- AuCu3-type Al3U, +2.25% [001] uniaxial strain: HSEsol (remark: not the ground state) magnetic moment 0.6 μB per atom
- GaFe5 in C2/m, No. 12, FM spin arrangement: r2SCAN+rVV10 magnetic moment 2.1 μB per atom
- V2OH2F2 in C2/c, No. 15: r2SCAN+rVV10 magnetic moment 0.6 μB per atom
- CoPt2Mo in Cmcm, No. 63: AM05 magnetic moment 0.1 μB per atom
- Co6WTa in Pmm2, No. 25, +2% biaxial strain parallel to (001): PBEsol magnetic moment 0.3 μB per atom
- Cu2MnTeO6 in R3, No. 146: HSE06 magnetic moment 0.3 μB per atom
- FeLiBr2I2 in C2, No. 5: rSCAN magnetic moment 0.0 μB per atom
- MnAg2GeS4 in I-4, No. 82, uud state: OFR2 magnetic moment 0.2 μB per atom
- SnZn2Ir4Fe in P4/mmm, No. 123: PBEsol+SOC magnetic moment 0.5 μB per atom
- RuCoFeGe in R3m, No. 160: HSE06 magnetic moment 1.2 μB per atom; vs experiment: RuCoFeGe (F-43m): saturation moment per atom 1.25 μB (5 K, isothermal magnetisation)
- Pt2Ni3Co3 in Pmmm, No. 47: r²SCAN magnetic moment 1.1 μB per atom
- OsF6 in R-3, No. 148: SCAN+rVV10 magnetic moment 0.3 μB per atom
- NiLaBaSbO6 in Cm, No. 8, external pressure of 8 GPa: PBEsol magnetic moment 0.2 μB per atom
- Cu3Ti2 in I4/mmm, No. 139: v2-sregTM magnetic moment 0.2 μB per atom
- Ir3FeZr4 in I4/mmm, No. 139: HSE06 magnetic moment 0.3 μB per atom
- Ni3Pt2Mo3Mn2 in P4/mmm, No. 123, using the Mn2Fe3Pt2Ni3 cell parameters: PBEsol magnetic moment 0.7 μB per atom